monoclinic Cu$_2$Al$_2$S$_3$Te (C2); mBEEF; calculated widest gap near the Fermi level 1.801 eV; calculated gap between filled and empty levels 1.801 eV
trigonal CsK$_2$YbP$_2$O$_8$ (P$\bar{3}$m1); HSE06 hybrid DFT (remark: 4f levels left out); calculated widest gap near the Fermi level 6.918 eV; calculated gap between filled and empty levels 6.918 eV
Zn4As2Se (Cmcm), Bi substituting for As (6-fold site), 1 in 8; r2SCAN meta-GGA; calculated widest gap near the Fermi level 0.469 eV; calculated gap between filled and empty levels 0.469 eV
rhombohedral InAl$_5$N$_4$As$_2$ (R3), neutral arsenic vacancy defect (next to 3 Al and 1 In), periodic cell with 48 atoms; HSE06 hybrid DFT; calculated widest gap near the Fermi level 1.075 eV; calculated gap between filled and empty levels 1.075 eV; net spin moment of the cell 1 μB; largest spin moment on one atom 0.296 μB
Cd3HgS2Se2 (R3m), In substituting for Hg, 1 in 4; TASK; calculated widest gap near the Fermi level 1.198 eV; calculated gap between filled and empty levels 0.000 eV
3R-AgInO$_2$; DD-RSH-CAM; calculated widest gap near the Fermi level 2.394 eV; calculated gap between filled and empty levels 2.394 eV; vs observed: band gap 1.92 eV (α, delafossite)
orthorhombic In$_3$Ga$_5$P$_8$ (Amm2); HSE06 hybrid DFT; calculated widest gap near the Fermi level 1.955 eV; calculated gap between filled and empty levels 1.955 eV
cubic Li$_3$TaO$_4$ (I$\bar{4}$3m), neutral lithium vacancy defect, periodic cell with 32 atoms; HSE06 hybrid DFT; calculated widest gap near the Fermi level 5.239 eV; calculated gap between filled and empty levels 0.000 eV; net spin moment of the cell 1 μB; largest spin moment on one atom 0.189 μB; vs observed: undoped Li3TaO4 (alloy, Fm-3m): band gap 4.65 eV
cubic Ba$_2$TiSnO$_6$ (Fm$\bar{3}$m), substitutional phosphorus impurity at the oxygen site, substitution level 1/24; r2SCAN+D3(BJ); calculated widest gap near the Fermi level 1.654 eV
tetragonal Al$_2$Se$_2$Te (I4$_1$md), substitutional bismuth impurity at the selenium site, substitution level 1/16; B3LYP; calculated widest gap near the Fermi level 1.901 eV; calculated gap between filled and empty levels 1.202 eV; net spin moment of the cell 1 μB; largest spin moment on one atom 0.226 μB
tetragonal Sc$_2$CdSe$_4$ (I4$_1$/amd); HISS; calculated widest gap near the Fermi level 1.802 eV; calculated gap between filled and empty levels 1.802 eV
Sc3GaAlN5 (R3m); HSE06 hybrid DFT; calculated widest gap near the Fermi level 1.784 eV; calculated gap between filled and empty levels 1.784 eV